Computed values

Compound & Space group & Case & Functional & Remark & Result & measured \\
\hline
rock-salt ZrN & Fm-3m & - & DFT-PBEsol & without LO-TO splitting & highest zone-center phonon 501 cm-1 & - \\
CCr$_{2}$NNb$_{2}$ & P4mm & under uniaxial strain of -3% in the [100] direction & r2SCAN+rVV10 & - & calculated band gap 0.00 eV & - \\
Co$_{2}$NiRu & P4/mmm & at 6 gigapascals & vdW-DF & - & density of states within about 0.2 eV of the Fermi level 1.672 states/eV per atom; spin polarisation near the Fermi level -14.06 %; largest spin moment on one atom 1.484 μB & - \\
CdMg$_{3}$O$_{6}$Zn$_{2}$ & P3m1 & under uniaxial strain of -1% in the [11-20] direction & SevenNet-l3i5 (machine-learned potential) & - & volume 13.0 Å³/atom & - \\
Au₅MnY₃ & R3̄ & - & DFT-PBE & - & largest spin moment on one atom 3.940 μB & - \\
GaSe & P63/mmc & on the lattice of GaTe & r2SCAN+D4 & without LO-TO splitting & highest zone-center phonon 274 cm-1 & unstrained GaSe (ε, P-6m2): highest zone-centre phonon = 307.8 cm⁻¹ (single crystal, 298 K, A1', highest Raman-active mode, Raman scattering) \\
LuO$_{4}$Ta & Cmmm & - & DFT-PBE & - & calculated band gap 2.63 eV & - \\
monoclinic Cr$_{3}$Te$_{4}$ & - & - & DFT-PBEsol & - & density of states within about 0.2 eV of the Fermi level 0.350 states/eV per atom; spin polarisation near the Fermi level 86.95 %; largest spin moment on one atom 3.462 μB & ordered moment = 2.68 μB (monoclinic, single crystal, for Cr, 3 K, field-dependent magnetization M(H)) \\
AlN & F-43m & - & PW91 & - & mean electronic relative permittivity 4.584; long-wavelength refractive index (mean over directions) 2.141; birefringence (extraordinary less ordinary index) 0.000 & electronic permittivity = 4.2 (zinc blende); AlN (wurtzite, P63mc): refractive index = 2.2 (300 K) \\
PW & Fm-3m & at 2.5 gigapascals & DFT-PBEsol & - & volume 14.7 Å³/atom & PW (Pnma) at ambient pressure: volume = 14.39 Å³/atom (diffraction) \\
Ag$_{2}$GaLi & Fm-3m & - & DFT-PBEsol & - & bulk modulus 85 GPa & - \\
TiAlN2 & P3m1 & - & DFT (LDA) & - & magnetic moment 0.02 μB/atom & - \\
ordered RuGe$_{0.25}$Si$_{0.75}$ & R3 & - & DFT-r2SCAN & doubtful: the gap is so narrow that the bands may be inverted & electron effective mass 1.19 m_e & - \\
ScTaO4 & Cmc21 & - & SevenNet-0 (machine-learned potential) & - & volume 13.1 Å³/atom & - \\
AlAsBiIn & R3m & - & PBE+D3(BJ) & - & volume 30.7 Å³/atom & - \\
PbGe5C2 & P3m1 & - & GFN1-xTB (tight binding) & - & density of states within about 0.4 eV of the Fermi level 0.170 states/eV per atom; shear modulus (Hill average) 15.31 GPa; Young's modulus (Hill average) 42.14 GPa; elastic constant C11 119.4 GPa; elastic constant C12 46.37 GPa; elastic constant C13 20.21 GPa & - \\
Al$_{3}$NP$_{2}$ & P3m1 & - & DFT-PBE & - & volume 17.2 Å³/atom & - \\
tetragonal O$_{3}$PbTi & P4mm & - & DFT-PBE & - & energy relative to the Pm-3m structure -43.53 meV/atom & - \\
monoclinic HfO$_{2}$ & - & under uniaxial strain of +3% in the [100] direction & DFT-PBE & - & volume 12.0 Å³/atom & unstrained HfO2 (P21/c): volume = 11.53 Å³/atom (diffraction) \\
Mn$_{2}$O$_{7}$P$_{2}$ & P2$_{1}$/c & (001) biaxial strain, ε$_{∥}$ = +1.6%, ε$_{⊥}$ = 0 & RPBE & not the ground state & electron effective mass 3.64 m_e & - \\
YScB2S6 & R-3 & - & DFT-r2SCAN & - & density 2.803 g/cm³; mean distance to the nearest neighbour 1.987 Å; lattice constant a 6.068 Å; lattice constant c 19.39 Å; mean distance from the Y site to its 6 nearest neighbours 2.759 Å & - \\
Cu$_{5}$Mg$_{3}$O$_{8}$ & Pm & - & DFT-PBEsol & doubtful: it includes the strain energy of another functional's geometry & formation energy -1.26 eV/atom & - \\
wurtzite InP & P6$_{3}$mc & under uniaxial strain of +1.5% in the [0001] direction & revPBE & - & lowest optical phonon at the zone centre (negative if imaginary) 55.80 cm⁻¹ & - \\
Si2GeSn & P-6m2 & - & PET-MAD-S 1.6 (machine-learned potential) & - & volume 24.2 Å³/atom & - \\